DFT results

* sodium chloride (NaCl), (001)-oriented surface, film thickness 5.6 Å: PBE0@PBE CBM depth below vacuum 1.11 eV [experiment: NaCl (Fm-3m): electron affinity 0.5 eV (single crystal, from Ag vacuum threshold minus Ag contact barrier, internal photoemission threshold)]
* CsO4Se (I4_1/amd, No. 141), (001)-oriented surface, film thickness 10.9 Å: SevenNet-l3i5 (machine-learned potential) surface energy σ 0.08 J/m2
* tin germanide (SnGe3) (P3m1, No. 156), phosphorus atom occupying a tin lattice site, 11.1% P doping: r2SCAN+rVV10 average DOS within approximately ±0.4 eV of the Fermi level 0.132 states/eV per atom
* iron bromide (FeBr3) (R-3, No. 148): rev-vdW-DF2 largest atomic spin magnetic moment 3.567 μ_B [experiment: ordered moment 4.9 μB (single crystal, for Fe, 4.8 K, single-crystal neutron diffraction)]
* CdPt3 intermetallic (Pm-3m, No. 221), lanthanum atom occupying a cadmium lattice site, 1-in-8 replacement: PBE (remark: doubtful: it includes the strain energy of another functional's geometry) energy of substitution -2.24 eV
* InGaSe2 (R3m), sheet, 1 layer: PBE+D3 calculated minimum direct energy gap 1.639 eV
* SSeSn (C2/m, No. 12), two-dimensional crystal, number of layers: 2: r2SCAN+rVV10 IP 6.41 eV
* eta-AuSn4 (Ccce, No. 68), (001)-oriented surface, film thickness 13.0 Å: SevenNet-0 (machine-learned potential) surface energy σ 0.24 J/m2
* Ga3H2P3 (R3m, No. 160), two-dimensional crystal, number of layers: 2: HSE06 (remark: doubtful) CBM depth below vacuum 1.81 eV
* TaWMo intermetallic (I4mm, No. 107): r2SCAN average DOS within approximately ±0.4 eV of the Fermi level 0.398 states/eV per atom
* lithium indium oxide (LiInO2) (I4_1/amd, No. 141), (001)-oriented surface, film thickness 7.1 Å: PBE surface energy σ 0.76 J/m2
* BaLa2ZrO6 (P21/c): PBE (remark: doubtful) hole effective mass m_h* harmonically averaged over directions 2.992 m0
* 4H-Ge (P63/mmc), (0001) surface, 20.0 Å film, hydrogen-capped: LDA E_vac − E_F 4.24 eV
* zirconium silver zinc carbide (ZrAgZnC2) (I-4m2, No. 119), (100)-oriented surface, film thickness 6.1 Å: PBE (remark: doubtful) average DOS within approximately ±0.2 eV of the Fermi level 0.109 states/eV per atom
* barium silicide (BaSi2) (I4_1/amd, No. 141): RPBE average DOS within approximately ±0.4 eV of the Fermi level 0.326 states/eV per atom
* indium gallium nitride (InGa2N3) (Cmc2_1, No. 36): PET-OMat-S (machine-learned potential) heat of formation -0.32 eV per atom
* Ta7Nb intermetallic (Im-3m, No. 229), titanium atom occupying a tantalum lattice site (next to 8 Ta), 1-in-28 replacement: PET-OMat-S (machine-learned potential) energy of substitution 0.16 eV
* PtAgCu3 (R3m), (11-20) surface, 5.5 Å film: AM05 average DOS within approximately ±0.2 eV of the Fermi level 0.380 states/eV per atom
* BInP2 (P3m1, No. 156), (11-20)-oriented surface, film thickness 3.7 Å: PBE surface energy σ 0.06 J/m2
* Co5Pt4Pd (P4/mmm): MACE-MPA-0 (machine-learned potential) elastic stiffness coefficient c44 133.4 GPa
* Cl2NbS2 (C2/m, No. 12): PBE+D3(BJ) volume 21.0 Å3/atom [experiment: volume 21.90 Å³/atom (diffraction)]
* ZnTiIr2 intermetallic (Fm-3m, No. 225): r2SCAN average DOS within approximately ±0.4 eV of the Fermi level 0.118 states/eV per atom
* Pt3AuBi2Sn2 intermetallic (P3m1, No. 156): PBE volume 23.1 Å3/atom
* Sc5InN6 (Cmmm): PBEsol calculated largest E_g near the Fermi energy 0.259 eV, calculated gap between the highest occupied and lowest unoccupied levels 0.259 eV
* zinc-blende GaP (F-43m), (110) surface, 9.7 Å film: PBE0@PBE CBM depth below vacuum 3.78 eV [experiment: electron affinity 3.74 eV ((110) face, photoemission ionisation energy less the band gap)]
* NbSe2Ta2Te4 (Cm, No. 8), neutral selenium on the tantalum site (6-fold site), 27-atom supercell: PBE+D3(BJ) average DOS within approximately ±0.4 eV of the Fermi level 0.414 states/eV per atom
* CHf2N2Zr (P-3m1, No. 164), neutral interstitial oxygen, 24-site supercell, all Δμ = 0 relative to the elemental phases: r2SCAN defect formation energy -0.83 eV
* BiOS2Sb, two-dimensional crystal: SCAN (remark: doubtful: it includes the strain energy of another functional's geometry) alloy formation energy referenced to the corresponding Sb2OS2 and Bi2OS2 sheets 3.308 meV atom⁻¹
* Cd8Zn4Se5S3Te4 (P1): PBEsol calculated largest E_g near the Fermi energy 0.626 eV, calculated gap between the highest occupied and lowest unoccupied levels 0.626 eV
* tantalum oxide (Ta2O5) (Cmmm, No. 65), (010)-oriented surface, film thickness 6.6 Å: PBEsol calculated minimum direct energy gap 2.839 eV [experiment: bulk Ta2O5 (Amm2): band gap 4.0 eV (powder, diffuse reflectance)]
* strontium titanium molybdenum oxide (Sr3TiMoO8) (R3m, No. 160): PET-MAD-S 1.6 (machine-learned potential) volume 15.0 Å3/atom
* ZrSiO4 (I41/amd), (110) surface, 4.7 Å film: PBE0@PBE IP 9.39 eV